{"formula": "CoAl₆", "sg": "C2/m", "xc": "DFT-PBE", "calculated band gap [eV]": 0.00}
{"formula": "Mn₃Al", "sg": "Fm3̄m", "case": "(110) facet, film 4.0 angstroms in thickness", "xc": "DFT (LDA)", "remark": "not the ground state; doubtful", "calculated band gap [eV]": 0.00}
{"formula": "ordered Al₀.₅Ga₀.₅As", "sg": "Cm", "xc": "HSE06@PBE", "calculated band gap [eV]": 1.89}
{"formula": "MgSi", "sg": "P1̄", "case": "(010) facet, film 11.5 angstroms in thickness", "xc": "BLYP", "calculated band gap [eV]": 0.00}
{"formula": "SiGe₂", "sg": "C222₁", "xc": "HSE06@PBE", "calculated band gap [eV]": 1.28}
{"formula": "MoSi2-type Ti2Pd", "sg": "I4/mmm", "case": "(110) surface, 8.8 Å film", "xc": "DFT-PBE", "calculated band gap [eV]": 0.00}
{"formula": "diamond-cubic germanium", "case": "(001) facet, 8.6 Å film with H-terminated surfaces", "xc": "hybrid DFT (HSE06)", "calculated band gap [eV]": 1.83}
{"formula": "Ni2TlSe2", "sg": "I4/mmm", "case": "(101) surface, 7.3 Å film", "xc": "DFT (r2SCAN)", "calculated band gap [eV]": 0.00, "observed": "bulk Ni2TlSe2 (I4/mmm): band gap = 0 eV (a metal, no gap)"}